Calculated properties

According to MACE-MPA-0 (machine-learned potential), Li₃MgZn₆Al₂ (R3m) has a volume of 16.5 Å³/atom.
According to DFT-PBEsol, MgLaSn₂ (P4/mmm) has a lowest optical phonon at the zone centre (negative if imaginary) of 68.78 cm⁻¹.
According to DFT-PBEsol, BaSr₂Pb₃SeS₅ (Cm) has a mean electronic relative permittivity of 7.702 and a long-wavelength refractive index (mean over directions) of 2.775.
At the DFT-r2SCAN level, Ag₂B₂STe₂Se (C2) shows a lowest optical phonon at the zone centre (negative if imaginary) of 28.48 cm⁻¹, a mean electronic relative permittivity of 9.196 and a long-wavelength refractive index (mean over directions) of 3.033.
At the AM05 level, ZnY₃C (Pm3̄m) shows a calculated band gap of 0.00 eV.
According to WC, AlB2-type HfB2 (P6/mmm) (+2.25% biaxial strain in the (10-10) plane) has a lowest optical phonon at the zone centre (negative if imaginary) of 407.7 cm⁻¹.
At the DFT-PBEsol level, Rb₂NaInI₄ (P2/m) shows a bulk modulus of 14 GPa.
At the DFT-r2SCAN level, Cs₂KMoBrF₅ (I4mm) (+3% biaxial (001) strain at constant perpendicular cell length) shows a largest spin moment on one atom of 1.961 μB, an energy relative to the unstrained cell of 7.027 meV/atom and a mean in-plane stress, positive in tension of 1.422 GPa.
According to HSE03, V₈NiPd (Cmmm) has a calculated band gap of 0.00 eV.
At the DFT-PBEsol level, Ti₂MoSi₆ (C222) shows a phonon-limited resistivity at 300 K of 16.5 μΩ cm.
According to DFT (LDA), 2H-indium(III) arsenide has a volume of 27.5 Å³/atom. Experimentally, InAs (F-43m) has a volume of 27.79 Å³/atom (diffraction).
According to DFT-HSE06, Fe₅Ge (P3̄m1) has a formation energy of -0.10 eV/atom.
According to DD-RSH-CAM, GaAl2P2Sb (Imm2) (on the lattice of GaAl2P2As) has a calculated smallest direct gap of 1.420 eV.
At the DD-RSH-CAM level, In₅AlP₄As₂ (P3m1) (biaxially strained by +1.6% in the (0001) plane) shows a calculated smallest direct gap of 1.187 eV.
According to GW (G₀W₀@HSE06), CaTeO4 (P2/c) (on the lattice of CaWO4) has a calculated band gap of 5.28 eV.
According to r²SCAN+rVV10, Ti₂AgH₂ (I4/mmm) has a volume of 10.9 Å³/atom.